First-principles data

compound & symmetry & functional & volume [Å³/atom] & expt. \\
\hline
S$_{4}$Sc$_{2}$Sr & Pnma & DFT-r2SCAN & 21.7 & volume 21.44 Å³/atom (diffraction) \\
Zr5AlPb3 & P63/mcm & DFT-r2SCAN & 22.3 & - \\
HgCd4S5 & R3m & DFT-HSE06 & 25.6 & - \\
Sb$_{3}$Te$_{6}$Tl$_{2}$ & R-3m & r2SCAN+rVV10 & 32.7 & - \\
La$_{2}$SnZn$_{5}$ & Cmcm & DFT-r2SCAN & 21.6 & volume 21.76 Å³/atom (200 K, diffraction) \\
YZn$_{12}$ & I4/mmm & DFT-r2SCAN & 15.1 & volume 15.73 Å³/atom (diffraction) \\
wurtz-stannite Cu$_{2}$MgSe$_{4}$Si & - & r2SCAN+rVV10 & 21.7 & volume 21.98 Å³/atom (293 K, diffraction) \\
silver nitrate & R3c & DFT-r2SCAN & 12.6 & AgNO3 (Pbca): volume 12.97 Å³/atom (diffraction) \\